Simulation summary

* Cs2BaP2O7 [R-3m]: HSE06 atomic volume 20 Å^3/atom; vs observed: Cs2BaP2O7 (P21/c): volume = 18.54 Å³/atom (296 K, diffraction)
* lithium chromium oxide (LiCrO₂) [Fd3̄m]: HSE06 calculated smallest direct gap 4.99 eV, volumetric mass density 4.37 g/cm3
* cesium cobalt oxide (Cs₃Co₂O₅) [C2/m]: r2SCAN+U atomic volume 21 Å^3/atom
* TlP₆Cl [Pc]: r2SCAN+rVV10 ΔEf -0.2 eV/atom
* manganese titanium germanide (Mn₂TiGe) [Fm3̄m]: r2SCAN ΔEf -0.3 eV/atom
* RbCa2Tl [Fm-3m]: r2SCAN magnetic moment per atom 0.0 μB/atom
* cesium tantalum bromide (CsTaBr₆) [R3̄]: PBE volumetric mass density 4.19 g/cm3, energy above the convex hull of competing phases 9 meV per atom, E_coh 3.34 eV/atom
* sodium magnesium iron fluoride (NaMgFeF₆) [Pmma]: r2SCAN+U magnetic moment per atom 0.0 μB/atom
* potassium magnesium iron arsenide (KMgFe₄As₄) [P4/mmm]: r2SCAN atomic volume 19 Å^3/atom
* barium iron oxide (BaFe₂O₄) [P6₃22]: r2SCAN+U volumetric mass density 4.56 g/cm3, energy above the convex hull of competing phases -27 meV per atom; vs observed: BaFe2O4 (hexagonal, P63/mmc): density = 4.78 g/cm³ (298 K, X-ray)
* cesium copper chloride (CsCuCl₂) [I4/mcm]: r2SCAN+rVV10 lowest optical phonon frequency at Γ 27 cm^-1, highest Γ-point phonon frequency without LO–TO splitting 403 cm^-1
* NaAsTe2 [Cc]: r2SCANh calculated bandgap energy 1.2 eV
* indium tin bromide (InSn₂Br₅) [I4/mcm]: r2SCAN+rVV10 magnetic moment per atom 0.0 μB/atom
* cobalt palladium fluoride (CoPdF₆) [R3̄]: r2SCAN+U volumetric mass density 4.80 g/cm3, energy above the convex hull of competing phases -23 meV per atom
* CuAl2PN4 [I-42m]: r2SCAN atomic volume 10 Å^3/atom
* Ag₃PO₄ [R3c]: r2SCAN atomic volume 14 Å^3/atom; vs observed: Ag3PO4 (P-43n): volume = 13.68 Å³/atom (diffraction)
* rubidium zinc phosphide (RbZn₄P₃) [P4/mmm]: r2SCAN+rVV10 B0 46 GPa
* copper aluminum fluoride (CuAlF₅) [Pmma]: r2SCAN magnetic moment per atom 0.0 μB/atom
* HfSnO4 [P21212]: r2SCANh atomic volume 12 Å^3/atom
* intermetallic Yb₂Ga [Pnma]: r2SCAN volumetric mass density 8.88 g/cm3, energy above the convex hull of competing phases -20 meV per atom, E_coh 2.78 eV/atom, density of states at the Fermi energy 1.62 per eV per atom
* Cu2S [C2/c]: r2SCAN rigidity modulus 20 GPa, tensile modulus 54 GPa
* chromium titanium oxide (CrTi₃O₈) [P4̄m2]: r2SCAN+U ΔEf -2.9 eV/atom
* lutetium copper telluride (LuCuTe₂) [P6₃mc]: HSE06 calculated bandgap energy 1.2 eV
* vanadium molybdenum oxide (V₂MoO₈) [C2/m]: HSE06 calculated bandgap energy 0.8 eV